DFT results

crystal	symmetry	case	theory	remark	average volume per atom [Å³/atom]	experiment
Ba2Sb2O5	P2_1/c	-	HSE06	-	18.2	-
Cr6O	P-31m	-	PBEsol	-	10.6	-
SrVF6	R-3m	-	r²SCAN	-	12.7	-
ZrTa2Rh9	P-3m1	-	HSE06	-	14.5	-
Pt2Ag	I4/mmm	-	r²SCAN+rVV10	-	15.8	-
CsRbK2ZnP2	R3m	-	r²SCAN	-	37.8	-
Lu2O2Te	P-3m1	-1% biaxial strain in the (10-10) plane	PET-OMat-S (machine-learned potential)	-	17.6	-
CdY2Ag	P4/mmm	+2.4% biaxial strain in the (001) plane	HSE06	-	26.1	-
K2AuH5	I4mm	-	MS2	-	17.2	-
InNbO4	Pnc2	+2.4% biaxial strain in the (001) plane	PET-OMat-S (machine-learned potential)	-	13.0	unstrained InNbO4 (P2/c): volume = 11.96 Å³/atom (diffraction)
Hf2TiSiC4	P3m1	-	r²SCAN	-	13.8	-
ZnO	-	-	PET-MAD-S 1.6 (machine-learned potential)	-	11.8	volume = 11.90 Å³/atom (293 K, diffraction)
Mg4CdZnO6	P-3m1	-0.8% uniaxial strain along [0001]	PBEsol	-	10.0	-
Pt3Ni2In	P4/mmm	-	MS0	doubtful	14.2	-
YAu2Ge2	I4/mmm	-	HSE06	-	19.7	-
In5P4Sb	Imm2	-2.4% biaxial strain in the (100) plane	r²SCAN	-	26.6	-
ScGaAl2N4	R3m	+1.5% biaxial strain in the (0001) plane	SOGGA	-	11.8	-
CuAl2Si	P63/mmc	-	r²SCAN	-	15.2	-
La2Ti2SiO9	C2/m	-	HSE06	-	12.4	volume = 12.42 Å³/atom (diffraction)
BaSr2Zn3O6	C2	-	PET-OMAD-S (machine-learned potential)	-	15.5	-
ScAl2F9	P-3m1	-	LDA	-	12.7	-
ScPdNi4	F-43m	-3% uniaxial strain along [110]	LDA	-	11.8	-
zinc-blende MgSe	-	+3% biaxial strain in the (110) plane	r²SCAN	-	27.1	-
NiWO4	P-1	-	HSE06	not the ground state	10.7	NiWO4 (P2/c): volume = 10.65 Å³/atom (diffraction)
alpha-PbBiVO5	-	at 2.5 GPa	r²SCAN	-	14.9	-
In2SnS	I-42d	-1.5% biaxial strain in the (001) plane	LDA	-	29.2	-
chalcopyrite AgAlTe2	-	-	r²SCAN	-	30.7	volume = 29.31 Å³/atom (diffraction)
AgAlSiS4	I-4	-	LDA	-	20.5	-
NbIrCo	P6_3/mmc	+3.6% uniaxial strain along [11-20]	LDA	-	13.7	-
B1 PbTe	-	+1.5% uniaxial strain along [110]	r²SCAN	-	35.1	unstrained PbTe (Fm-3m): volume = 33.73 Å³/atom (diffraction)
CoNi5	P-62m	-	HSE06	doubtful	11.1	-
CaMgSn	P4/nmm	-	SCAN	-	27.2	CaMgSn (Pnma): volume = 26.68 Å³/atom (diffraction)